Simulation summary

GeO2 (germanium(IV) oxide) (C2) | DFT-r2SCAN | volume: 16.9 Å³ per atom; vs measured: GeO2 (P42/mnm): volume = 9.26 Å³/atom (diffraction)
Ba2NpSnS6 (P21/c) | r2SCAN+rVV10 | volume: 26.1 Å³ per atom
MnAl2I8 (C2/m) | r2SCAN+U+rVV10 | volume: 39.3 Å³ per atom
YPd9Sn2 (P4/mmm) | DFT-r2SCAN | volume: 16.4 Å³ per atom